Calculated properties

When half-Heusler ZrCoSb is calculated with rVV10, the effective isotropic shear modulus μ is 74.1 GPa, the isotropic modulus of elasticity E is 187 GPa, the isotropic Poisson ratio ν is 0.260, the elastic tensor component C11 is 251 GPa, the elastic tensor component C12 is 68.7 GPa and the elastic tensor component C13 is 68.7 GPa. Experimentally, it has a Young's modulus of 207 GPa (sound velocities).
When CuSiO3·H2O dioptase is calculated with HSE06+D3, the effective isotropic shear modulus μ is 45.5 GPa, the isotropic modulus of elasticity E is 119 GPa, the isotropic Poisson ratio ν is 0.304, the elastic tensor component C11 is 164 GPa, the elastic tensor component C12 is 75.4 GPa and the elastic tensor component C13 is 62.0 GPa.